First-principles data

1. RaCd<sub>2</sub>P<sub>2</sub> in P-3m1: r2SCAN+rVV10 calculated E<sub>g</sub> (direct) 0.908 eV
2. Ba<sub>2</sub>Cu<sub>6</sub>In in P-3m1: HISS volume 21.3 Å3/atom
3. Sr<sub>3</sub>Al<sub>2</sub>O<sub>6</sub> (tristrontium aluminate) in I4/mmm: DFT-HSE06 calculated band gap 3.60 eV; vs experimental value: Sr3Al2O6 (Pa-3): band gap 6.3 eV
4. Hg<sub>2</sub>Mg<sub>4</sub>SeTe<sub>5</sub> in P3m1: WC ΔH<sub>f</sub> -0.66 eV atom⁻¹
5. Fe<sub>5</sub>Ni<sub>6</sub>Ga in C2/m: HSE12s electronic density of states near the Fermi level (within about 0.4 eV) 0.275 states/eV per atom, near-E<sub>F</sub> spin polarization -24.76 %, maximum spin magnetic moment on a single atom 3.523 μ_B
6. La4Au3Li in Pmm2: SevenNet-0 (machine-learned potential) (remark: without LO-TO splitting) highest-frequency Γ mode without LO–TO splitting 296 cm-1
7. SrCu<sub>2</sub>SiS<sub>4</sub> in I-42m: DFT-HSE06 strong optical absorption onset E<sub>onset</sub> at 10 μm⁻¹ 3.576 eV, R(589 nm) 19.23 %, refractive index at a wavelength of 589 nm 2.562, extinction coefficient k at 589 nm 0.000, refractive index at a wavelength of 193 nm 2.595, extinction coefficient k at 193 nm 1.015
8. K<sub>2</sub>Ga<sub>2</sub>As<sub>3</sub> in P2<sub>1</sub>/c, +0.75% uniaxial strain along [100]: DFT-PBEsol volume 25.8 Å3/atom; vs experimental value: unstrained K2Ga2As3 (P21/c): volume 25.95 Å³/atom (diffraction)
9. FePdNi<sub>2</sub>N in P4/mmm: DFT (LDA) magnetization M 0.72 μB per atom
10. C6H5N3OS in P21, at 4 GPa: r2SCAN+D3(BJ) cell length a 7.522 Å, b lattice parameter 3.393 Å, lattice parameter c 11.04 Å, mass density 1.988 g/cm^3, mean distance to the closest neighbouring atom 1.217 Å, distance from sulfur to the closest atom in its first coordination shell 1.628 Å
11. Al<sub>3</sub>BP<sub>4</sub> in Amm2: HSEsol calculated band gap 1.56 eV
12. Lu<sub>3</sub>PdNi<sub>2</sub> in P4/mmm, +1% biaxial strain in the (100) plane: DFT-HSE06 electronic density of states near the Fermi level (within about 0.2 eV) 0.485 states/eV per atom, ΔE vs. the undeformed cell 2.316 meV per atom, avg. in-plane stress (+ = tension) 2.031 GPa
13. MnPd<sub>3</sub>Ag<sub>4</sub> in Immm, no spin: DFT-r2SCAN electronic density of states near the Fermi level (within about 0.4 eV) 1.080 states/eV per atom, energy relative to the FM-initialized state 3411 meV per Mn atom
14. ZrSn3Se8 in P-3m1, +3.38% shear strain between [11-20] and [0001]: SCAN+rVV10 ΔE vs. the undeformed cell 1.072 meV per atom, shearing stress (τ) 0.367 GPa
15. Cs<sub>2</sub>NaNF<sub>6</sub> in Fm-3m: r2SCAN+D3(BJ) m<sub>e</sub>* 1.63 m_e
16. TaTiCo<sub>6</sub> in I4mm: PBEsol+SOC electronic density of states near the Fermi level (within about 0.2 eV) 1.117 states/eV per atom, maximum spin magnetic moment on a single atom 1.260 μ_B, largest magnitude of the atomic orbital moment μ<sub>L</sub> 0.069 μ_B
17. Co<sub>3</sub>Pt<sub>8</sub> in C2/m: EAM (force field) modulus of rigidity (Hill average) 73.19 GPa, VRH-averaged elastic modulus E 201.3 GPa, Hill-averaged Poisson ratio 0.376, longitudinal wave speed c<sub>L</sub> in a polycrystal 4.408 km/s, S-wave velocity of the polycrystalline material 1.968 km/s, Θ<sub>D</sub> (elastic) 275.1 K
18. Sb<sub>2</sub>O<sub>3</sub> (antimony trioxide) in P6<sub>3</sub>mc, at 4 GPa: DFT-HSE06 calculated E<sub>g</sub> (direct) 1.552 eV, direction-averaged hole mass m<sub>h</sub> (harmonic mean) 0.884 m_e; vs experimental value: Sb2O3 (Pccn) at ambient pressure: band gap 3.32 eV (powder, UV-Vis diffuse reflectance)
19. Hf<sub>4</sub>AlC<sub>3</sub> in P6<sub>3</sub>/mmc: LAK electronic density of states near the Fermi level (within about 0.4 eV) 0.200 states/eV per atom
20. PbLaAlS<sub>4</sub> in P2<sub>1</sub>/m, on the lattice of BaLaAlS4: DFT-r2SCAN (remark: doubtful) m<sub>e</sub>* 1.17 m_e
21. BaLaFe<sub>2</sub>O<sub>5</sub> in P4/mmm: HLE17 electronic density of states near the Fermi level (within about 0.2 eV) 0.183 states/eV per atom, near-E<sub>F</sub> spin polarization -53.58 %, maximum spin magnetic moment on a single atom 3.764 μ_B
22. Zr<sub>2</sub>WAl<sub>2</sub> in P4/mbm, on the lattice of Zr2WSi2: DFT-HSE06 calculated band gap 0.00 eV
23. Sc3HfCd4 in P4/mmm: DFT-PBEsol incompressibility 84 GPa
24. C<sub>10</sub>H<sub>10</sub>Br<sub>2</sub>N<sub>2</sub> in P-1, at 4 GPa: HSE06+D3(BJ) calculated band gap 1.94 eV